First-principles data

intermetallic Au4Cu (I4/mmm, #139) by r²SCAN -> V/N 16.3 Å3/atom
vanadium sulfide VS2 (R-3m, #166), (0001) biaxial strain, ε = +1.6% by rVV10 (remark: without LO-TO splitting) -> highest optical phonon frequency at Γ 390 cm^-1 [experimental value: unstrained VS2 (P-3m1): highest zone-centre phonon 390 cm⁻¹ (powder, 5 K, far-infrared absorption in a CsI pellet)]
CaWO3 (R-3c) by PBEsol -> density of states N(E) averaged over approximately E_F ± 0.2 eV 0.440 states/eV per atom
intermetallic CaMgAu2 (P4/mmm, #123) by PBEsol -> density of states N(E) averaged over approximately E_F ± 0.2 eV 0.407 states/eV per atom, Fermi-surface average of v_F 7.989 10⁵ m/s, G_Hill 27.36 GPa, isotropic Young's modulus in the Voigt–Reuss–Hill (VRH) scheme 72.76 GPa, elastic constant C11 87.06 GPa, elastic constant C12 61.46 GPa
intermetallic Mg3Pt2CuGa3 (P-62m, #189) by PBEsol (remark: doubtful) -> density of states N(E) averaged over approximately E_F ± 0.2 eV 0.394 states/eV per atom
potassium calcium yttrium fluoride KCaYF6 (P-6, #174) by PET-MAD-S 1.6 (machine-learned potential) -> ΔH_f -4.12 eV/atom
Mg2ZnS2Te (Cmc21) by HSE06 -> calculated band-gap energy 3.47 eV
Al2GeTe (I-42d, #122), sheared by +2.25% between the [100] and [001] axes by SCAN -> calculated direct band gap 1.232 eV
yttrium gold telluride YAuTe2 (R-3m, #166) by HSE06 (remark: doubtful) -> electron effective mass m* 0.77 m₀
intermetallic La2GaAl (R3m, #160) by HSE06+D3(BJ) -> calculated band-gap energy 0.00 eV
cesium rubidium magnesium selenide CsRbMgSe2 (I-4m2, #119) by PET-OMAD-S (machine-learned potential) -> V/N 36.1 Å3/atom
Pt3Au2 (P-3m1) by HSE06 -> density of states N(E) averaged over approximately E_F ± 0.2 eV 0.673 states/eV per atom
sodium calcium hafnium telluride Na2CaHfTe4 (P2/m, #10), (001) biaxial strain, ε = -1.6% by PET-OMAD-S (machine-learned potential) -> V/N 29.1 Å3/atom
SrAgSCl (P4/nmm, #129) by PBEsol -> electron effective mass m* 0.27 m₀
CaZn2TeO6 (R3, #146) by PBEsol -> calculated band-gap energy 1.98 eV
francium cesium scandium fluoride Fr2CsScF6 (I4/m, #87) by r²SCAN -> theoretical density 5.428 g/cc, average distance from each atom to its closest neighbor 2.333 Å, a-axis lattice constant 6.782 Å, c 9.815 Å, mean bond length at the Fr site for 6-fold coordination 3.232 Å, mean bond length at the Cs site for 6-fold coordination 2.875 Å